First-principles data

- B2AsSb (R3m): DFT-PBEsol K0 119 GPa
- Na4Br3F (Pm-3m): DFT-PBE K0 22 GPa
- As1 Ga4 P3 (P-4m2): PET-OMAD-S (machine-learned potential) K0 74 GPa
- Rb1 S2 Y1 (R-3m): DFT-PBEsol K0 47 GPa
- Al2 Ir1 Rh1 (P4/mmm), 1/1 superlattice: PET-OMat-S (machine-learned potential) K0 208 GPa
- chalcopyrite CuGaTe2 (I-42d): DFT-PBEsol K0 56 GPa [expt.: bulk modulus = 44 GPa (chalcopyrite)]
- hexagonal close-packed lithium: DFT-PBEsol K0 14 GPa [expt.: Li (Im-3m): bulk modulus = 11.6 GPa (experimental value quoted from Kittel's table)]
- Ga1 In1 N2 (P3m1), -1.2% (0001) biaxial strain: DFT-PBEsol K0 166 GPa
- Ba1 Mg2 Sb2 (C2/m): DFT-PBEsol K0 40 GPa
- rutile GeO2 (P42/mnm): DFT-PBEsol K0 231 GPa [expt.: bulk modulus = 247 GPa (powder, diamond-anvil X-ray diffraction)]
- Cd1 Ge1 La1 (P6_3mc): DFT-PBEsol K0 68 GPa
- half-Heusler lithium zinc arsenide: PET-OMAD-S (machine-learned potential) K0 58 GPa
- Cs3 F4 K1 (Pm-3m): DFT-PBE K0 22 GPa
- Al1 N3 Sc1 Y1 (P3m1): MACE-MPA-0 (machine-learned potential) K0 181 GPa
- Ge2 Sn1 (I4_1/amd): DFT-PBEsol K0 56 GPa
- Al4 As1 P3 (P-4m2): PET-MAD-S 1.6 (machine-learned potential) K0 76 GPa
- Ga1 N2 Sc1 (P3m1), +3% (0001) biaxial strain: DFT-PBEsol K0 126 GPa
- AuCu3-type YIn3 (Pm-3m), using the YSn3 cell parameters: DFT-r2SCAN K0 47 GPa
- KN3 (potassium azide) (R-3m): DFT-PBEsol K0 18 GPa [expt.: KN3 (I4/mcm): bulk modulus = 18.6 GPa (powder, X-ray equation of state)]
- Ca2Bi (I4/mmm): PET-OMAD-S (machine-learned potential) K0 32 GPa
- F8 Hg3 Pb1 (Pm-3m): DFT-PBEsol K0 96 GPa
- 3C-silicon carbide (F-43m), under uniaxial strain of +4.5% in the [111] direction: DFT-PBEsol K0 189 GPa [expt.: unstrained SiC (cubic, F-43m): bulk modulus = 210 GPa (polycrystal, 293 K)]
- C1 Mg1 Ni3 (Pm-3m): DFT-PBEsol K0 193 GPa [expt.: bulk modulus = 156.9 GPa (powder, synchrotron XRD in a diamond anvil cell to 32 GPa)]
- Ba2 Br1 N1 (C2/m): DFT-PBEsol K0 43 GPa
- AgHF2 (silver bifluoride) (R-3m): DFT-PBEsol K0 46 GPa
- luzonite AlGa3As4: PET-OMAD-S (machine-learned potential) K0 64 GPa
- As1 Mo2 P1 (P-6m2): DFT-r2SCAN K0 212 GPa
- PbTe (lead telluride) (Fm-3m), using the BaTe cell parameters: DFT-PBEsol K0 13 GPa [expt.: unstrained PbTe (NaCl type, Fm-3m): bulk modulus = 41.1 GPa (single crystal, 298 K, ultrasonic)]
- Al1 B1 N2 (Pm): rev-vdW-DF2 K0 137 GPa
- zinc-blende GaSb (F-43m): DFT-PBE K0 46 GPa [expt.: bulk modulus = 56.35 GPa (298 K, ultrasonic wave velocities)]
- TaTiRu2 (P4/mmm): MACE-MPA-0 (machine-learned potential) K0 225 GPa
- Pd (palladium): DFT-PBEsol K0 205 GPa [expt.: bulk modulus = 189 GPa (fcc, 293 K, adiabatic)]